Q: What does PBE+D3(BJ) give for monoclinic Sb2AsPO8 (Pm, monoclinic)?
A: The volume is 14.3 Å^3/atom.

Q: What does PET-OMat-S (machine-learned potential) give for monoclinic ordered Cd1.5Zn0.5MnO3 (Cm, monoclinic)?
A: The volume is 15.2 Å^3/atom.

Experimentally, YPO4 (I41/amd) has a volume of 11.90 Å³/atom (diffraction).
Task: estimate the PBEsol result for xenotime YPO4 (I4_1/amd, tetragonal).
Answer: volume 11.9 Å^3/atom

When Te (P3221) is measured, the volume is 34.00 Å³/atom (diffraction).
Q: What does r²SCAN give for trigonal Te?
A: The volume is 36.4 Å^3/atom.

Task: estimate the PBEsol result for tetragonal Sn2PbO4 (P4_2/mbc, tetragonal).
Answer: volume 17.7 Å^3/atom

Task: estimate the MACE-MPA-0+D3(BJ) (machine-learned potential) result for rhombohedral Sc3InGa2Al2O12 (R3, rhombohedral).
Answer: volume 10.4 Å^3/atom

In the lab, GaP (F-43m) shows a volume of 20.24 Å³/atom (diffraction).
Q: What does PBE+D3(BJ) give for zinc-blende GaP?
A: The volume is 20.5 Å^3/atom.

As measured, PdSe2 (Pbca) has a volume of 21.20 Å³/atom (diffraction).
Q: What does PBE give for cubic PdSe2?
A: The volume is 20.5 Å^3/atom.

Q: What does r²SCAN give for orthorhombic HfSnSi2O8 (Fmm2, orthorhombic)?
A: The volume is 23.1 Å^3/atom.

Task: estimate the PBE result for tetragonal PdAuPb4 (I422, tetragonal).
Answer: volume 25.6 Å^3/atom

Task: estimate the PBE result for orthorhombic SrBiO2Cl (Cmcm, orthorhombic).
Answer: volume 20.9 Å^3/atom

Q: What does PET-MAD-S 1.6 (machine-learned potential) give for HgZnS2 (P3m1)?
A: The volume is 22.7 Å^3/atom.

Q: What does SevenNet-l3i5 (machine-learned potential) give for rhombohedral ScAlZnO4 (R3m, rhombohedral)?
A: The volume is 11.1 Å^3/atom.

In experiments on NbRu2Al (Fm-3m), the volume is 14.43 Å³/atom (diffraction).
Task: estimate the PBEsol result for Heusler NbRu2Al.
Answer: volume 14.4 Å^3/atom

In experiments on Ta2O5 (Pmmm), the volume is 12.73 Å³/atom (diffraction).
Task: estimate the r²SCAN result for orthorhombic Ta2O5 (Cmmm, orthorhombic).
Answer: volume 13.9 Å^3/atom

Q: What does PBEsol give for trigonal ordered Sn0.25Si0.75 (P3m1, trigonal)?
A: The volume is 23.3 Å^3/atom.

Q: What does PET-MAD-S 1.6 (machine-learned potential) give for rhombohedral Zr3TeS2 (R32, rhombohedral)?
A: The volume is 20.2 Å^3/atom.

Q: What does PBEsol give for tetragonal Ti2Ru2IrRhAl2 (I4mm, tetragonal)?
A: The volume is 13.8 Å^3/atom.

Q: What does r²SCAN give for orthorhombic CdInAlO4 (Imma, orthorhombic)?
A: The volume is 12.1 Å^3/atom.

Task: estimate the LDA result for rhombohedral HfTaC2 (R-3m, rhombohedral).
Answer: volume 11.4 Å^3/atom

Task: estimate the PBEsol result for Mg5ZnO6 (Cmmm).
Answer: volume 9.4 Å^3/atom

Experiment gives NiSi (Pnma) a volume of 12.09 Å³/atom (diffraction).
Task: estimate the PW91 result for B20 NiSi (P2_13, cubic).
Answer: volume 11.6 Å^3/atom

Task: estimate the PBEsol result for tetragonal ordered Si2.5Ge0.5N4 (I-4, tetragonal).
Answer: volume 9.9 Å^3/atom

In the lab, Cs2PO3F (Pnma) shows a volume of 20.90 Å³/atom (240 K, diffraction).
Q: What does PBEsol give for orthorhombic Cs2PO3F (Pnma, orthorhombic)?
A: The volume is 20.5 Å^3/atom.